First-principles data

MgCu2SiSe4 (I-42m, #121), (001) surface plane / DFT (r2SCAN) / ionization energy: 4.98 eV
SrNa2Cl4 (Cmc21, #36) / DFT (r2SCAN) / volume: 25.0 Å³/atom
GaHfCu2 (Fm-3m, #225) / DFT (r2SCAN) / modulus of rigidity (G): 44 GPa / Young's modulus E: 121 GPa
PbRbIO6 (P6322, #182), gap: HSE06, wavelength: 589, thickness: 500 / r²SCAN with independent particles and HSE06's gap, at long wavelengths / index of refraction n(λ → ∞) at the independent-particle level: 1.80 / static birefringence Δn (IPA): 0.104
GdCoRu (Imma) / r²SCAN, with independent particles / k (film, λ = 193 nm): 2.10 / film refractive index at 193 nm: 1.21
Al2MgSi2 (P-3m1, #164) / r²SCAN, at 300 K with vibrations / V(300 K) from r2SCAN with phonon contributions: 19.37 Å³/atom
Ba3NiTa2O9 (P-3m1) / r²SCAN+U / max. atomic moment: 1.74 μB / Js: 0.00 T / energy of the lowest non-ferromagnetic order relative to the ferromagnetic state: -1 meV per magnetic atom
V2OF5 (P1, #1) / DFT (r2SCAN) / max. atomic moment: 1.33 μB / Js: 0.35 T / energy of the lowest non-ferromagnetic order relative to the ferromagnetic state: 7 meV per magnetic atom
ε-iron monosilicide (P213, #198) / DFT (r2SCAN) / modulus of rigidity (G): 135 GPa / Young's modulus E: 329 GPa; vs expt.: shear modulus = 116.5 GPa (ultrasonic interferometry with synchrotron X-rays), Young's modulus = 312 GPa (polycrystal, 273 K, flexural resonance)
Cu3Pd4 (C2/m, #12), (40-1) surface plane / DFT (r2SCAN) / work function φ: 4.92 eV
BaSO4 (barium sulfate) (Pnma, #62) / the Bethe-Salpeter equation for an X-ray absorption spectrum (on r²SCAN's bands) / σ_abs at the first S K-edge XAS peak (BSE): 1.24 Mb
Pd2CoF9 (P-3, #147), temperature: 300 / DFT (r2SCAN) / τ_4ph⁻¹/τ_tot⁻¹ for heat-carrying modes (r2SCAN-BTE, T = 300 K): 6.5 % / Λ50 at room temperature (phonon BTE, r2SCAN): 37.8 nm / lattice thermal conductivity enhancement on isotopic purification at room temperature (r2SCAN): 0.41 %
MgCu2SiTe3S (Cm, #8), (001) surface plane / r²SCAN+rVV10 / E_surf: 0.46 J/m²
ZrHf4N6 (Cmcm, #63) / Meep, on r²SCAN / contrast for dense lines and spaces on the mask: 99.6 % / mask-induced best-focus difference between two pitches: 9.7 nm
TaVC (P3m1) / r²SCAN+rVV10 / ρ: 11.00 g/cc / formation energy with respect to competing phases: 58 meV per atom / E_coh: 7.59 eV per atom / total DOS at the Fermi energy: 0.29 per eV per atom
AlZr4N2 (P63/mmc, #194) / DFT-PBEsol (remark: the magnetic order is undecided) / magnetization M: 0.07 μ_B/atom
SrCuTe2O6 (C2/c, #15) / r²SCAN+U / thermal-conductivity-weighted median phonon mean free path Λ50 at room temperature (Boltzmann transport, r2SCAN with Hubbard U): 13.3 nm / 4-phonon to total scattering rate ratio τ_4ph⁻¹/τ_tot⁻¹ for heat-carrying modes (phonon BTE, r2SCAN+U, 300 K): 10.4 %
Al9Cu4Sc11 (Cmmm, #65) / DFT (r2SCAN) / volume: 18.3 Å³/atom
TlMgPr (P-62m, #189) / DFT (r2SCAN) / ρ: 7.42 g/cc / formation energy with respect to competing phases: -66 meV per atom / total DOS at the Fermi energy: 0.11 per eV per atom
NbScSr2O6 (P21/c, #14), (001) surface plane / DFT (r2SCAN) / E_surf: 1.25 J/m²
Ta2LaSrO3N3 (P1, #1) / hybrid DFT (HSE06) / calculated electronic band gap: 2.10 eV
Tb5AsSe5 (C2/m, #12), (010) surface plane / r²SCAN+rVV10 / work function φ: 3.11 eV
Au4Ti3 (I4/mmm, #139) / DFT (r2SCAN) / formation energy per atom: -0.47 eV per atom
CaY2O2 (I4/mmm), (105) surface / r²SCAN+rVV10 / work function φ: 3.04 eV
V2InO6 (C2/m, #12), (10-1) surface plane / DFT (r2SCAN) / E_surf: 0.67 J/m²
LiHfSe2 (P-3m1) / r²SCAN, from the Fermi surface / mean plasma frequency: 4.28 eV
ZrAgF6 (P-1, #2) / DFT (r2SCAN) / volume: 15.5 Å³/atom
VTi2O5 (C2/c, #15) / r²SCAN+U with independent particles and r²SCAN+U's gap, where absorption reaches 1 per μm (remark: by direct transitions alone, 0.10 eV above the indirect gap) / photon energy at which the absorption coefficient reaches 1 μm⁻¹: 0.70 eV
ZrCdN2 (P3m1, #156), (20-21) surface plane / DFT (r2SCAN) / E_surf: 1.47 J/m²
Bi4Te5S (R-3m, #166), temperature: 600, bands: hse06, carriers: holes, doping: 19 / AMSET without the carriers' screening of phonons (r²SCAN's bands fitted to HSE06's, with spin-orbit coupling) / hole mobility at 600 K (AMSET): 19 cm²/(V s) / AMSET hole mobility along the second-best axis at 600 K: 24 cm²/(V s) / POP share of the total hole scattering rate at 600 K (pure crystal): 86 % / polar optical phonon scattering rate of holes in the pure crystal at 600 K: 134.8 per ps / AMSET-calculated mobility at 600 K for a hole concentration of 10¹⁹ cm⁻³: 19 cm²/(V s) / AMSET electrical conductivity at 600 K for a hole concentration of 10¹⁹ cm⁻³: 72 S/cm
Zn3Rb2O4 (C2/c, #15) / DFT (r2SCAN) (remark: without LO-TO splitting) / highest Γ-point phonon frequency: 615 cm-1
TaNaN2 (R-3m, #166) / G0W0 from r²SCAN / calculated direct–fundamental quasiparticle gap difference (G₀W₀, electron–hole interaction neglected): 0.64 eV